Mo5W4Al (space group #123) by DFT-PBEsol → volume 15.4 A^3/atom
Cu3AlTi (space group #166), ordering with R-3m symmetry, 37% of pairs unlike by BEEF-vdW (remark: doubtful: it includes the strain energy of another functional's geometry) → enthalpy of formation -0.09 eV per atom
Co6Pt5Mn (space group #65) by DFT-PBEsol → D(E) averaged from about 0.4 eV below to about 0.4 eV above EF 1.331 states/eV per atom, spin polarization around the Fermi energy -35.73 %, largest on-site spin moment 3.100 μB
rock-salt vanadium nitride, at 4 GPa by hybrid DFT (HSE06) → calculated band gap 0.00 eV; vs lab value: VN (NaCl type, Fm-3m) at ambient pressure: band gap 0 eV (a metal, no gap)
Ga3Te4 (space group C2/m) by DFT (r2SCAN) → ρ_calc 5.778 g/cm^3, mean nearest-neighbour distance 2.668 Å, lattice constant a 13.82 Å, cell parameter along the b axis 4.244 Å, cell parameter along the c axis 7.257 Å, lattice angle β of the conventional cell 103.6 degrees
LiIrSi2O6 (space group R3) by hybrid DFT (HSE06) → enthalpy of formation -1.95 eV per atom
Cd2Pb2SSe3 (space group #156) by DFT (r2SCAN) → electron band mass 0.38 mₑ
MnW3Se8 (space group #166) by r²SCAN+rVV10 → ρ_calc 8.030 g/cm^3, mean nearest-neighbour distance 2.529 Å, lattice constant a 6.823 Å, cell parameter along the c axis 19.05 Å, average distance from the W site to its 6 nearest neighbors 2.543 Å
L12 PtNi3 (space group Pm-3m), +3% uniaxial strain along [110] by PET-OMat-S (machine-learned potential) → volume 12.2 A^3/atom
ZnHg2CdTe4 (space group #160) by PET-MAD-S 1.6 (machine-learned potential) (remark: without LO-TO splitting) → highest Γ-point phonon frequency 127 cm-1
MnOsCo6Ga4 (space group I4/mmm) by BEEF-vdW → net magnetic moment μ 0.15 μB per atom
AgCo2Ti2 (space group #127) by PET-OMat-S (machine-learned potential) → bulk modulus B0 145 GPa
CuLi2AsS4 (space group #7) by LC-ωPBE → calculated lowest direct bandgap 7.774 eV
H5NCl2 (space group #44) by rev-vdW-DF2 → modulus of rigidity (Hill average) 5.35 GPa, VRH Young's modulus 14.41 GPa, ν_VRH 0.348
Al5AgW2Nb (space group #5), +1% equibiaxial strain in (100) by DFT (r2SCAN) → maximum distance from Ag to its first-shell neighbors 3.047 Å, out-of-plane strain ε⊥ for the (100) orientation -1.048 %
Al2Co8MoNb (space group #156) by DFT (LDA) (remark: doubtful: it includes the strain energy of another functional's geometry) → enthalpy of formation -0.23 eV per atom
Ag3P11 (space group #8), at 1.5 GPa by vdW-DF3-opt1 → hole effective mass (harmonic mean over directions) 0.353 mₑ
Al6CuRh2Pt3 (space group #65) by PET-OMat-S (machine-learned potential) → modulus of rigidity (Hill average) 55.94 GPa, VRH Young's modulus 151.5 GPa, ν_VRH 0.354, vL (polycrystal) 4.979 km s⁻¹, transverse wave speed cT in a polycrystalline solid 2.369 km s⁻¹, θD from elastic constants 328.3 K
NbCoSi (space group F-43m) by DFT (r2SCAN) → ρ_calc 6.818 g/cm^3, mean nearest-neighbour distance 2.423 Å, lattice constant a 5.596 Å, average distance from the Nb site to its 4 nearest neighbors 2.423 Å
Pd7Co (space group #225), in the unit cell of CoFe7 by hybrid DFT (HSE06) → C44 154.3 GPa, largest on-site spin moment 2.473 μB, ν_VRH 0.364, vL (polycrystal) 6.238 km s⁻¹, transverse wave speed cT in a polycrystalline solid 2.883 km s⁻¹, θD from elastic constants 415.2 K
Rh4AuMg3 (space group I41/amd), at 5 GPa by DFT (r2SCAN) → volume change -3.060 %
Pb2SeTe (space group #156) by hybrid DFT (HSE06) → calculated band gap 1.48 eV; vs lab value: PbSe0.5Te0.5 (alloy, Fm-3m): band gap 0.3 eV (300 K, optical gap)
Sn2Co3Sc2 (space group #160) by BEEF-vdW → calculated band gap 0.00 eV
Ag2Cu4Pt (space group Imm2), +3.6% uniaxial strain along [100], other dimensions held by PET-OMAD-S (machine-learned potential) → strain energy Es 11.08 meV per atom, uniaxial stress (+ tensile, − compressive) 6.883 GPa